Compound, Space group, Functional, Atomic volume [Å^3/atom], experimental value
CsCu2I3, Cmcm, r2SCANh, 36.0, volume = 35.30 Å³/atom (diffraction)
Pt3AgZn4, I4/mmm, r2SCAN meta-GGA, 14.4, -
(H3O)2NaAl3F12, R-3m, r2SCAN+rVV10, 10.6, -
CsK4Br5, Immm, r2SCAN+rVV10, 37.6, -
BaAg2SnS4, I222, HSEsol, 24.4, volume = 24.78 Å³/atom (diffraction)
Chevrel-phase CuMo3S4, P-1, r2SCAN+rVV10, 16.8, -
NpPd2Sb2, I4/mmm, DFT (PBE), 22.6, -
MgPtGe, F-43m, r2SCAN meta-GGA, 18.4, -
UW2B6, R-3m, r2SCAN meta-GGA, 9.7, -
LiCoAlF6, P312, r2SCAN+U, 10.0, -
GdAlF6, R-3, r2SCAN+rVV10, 13.3, -
Y2TcO4, Cmce, r2SCAN+rVV10, 13.3, -
Fe7O9F3, P1, r2SCAN+U, 10.5, -
CsAs2F7, C2/m, r2SCAN meta-GGA, 18.4, -
Zr6Ir16Si7, Fm-3m, r2SCAN meta-GGA, 15.1, -
RhIr2B3, P63/mmc, r2SCAN meta-GGA, 10.3, -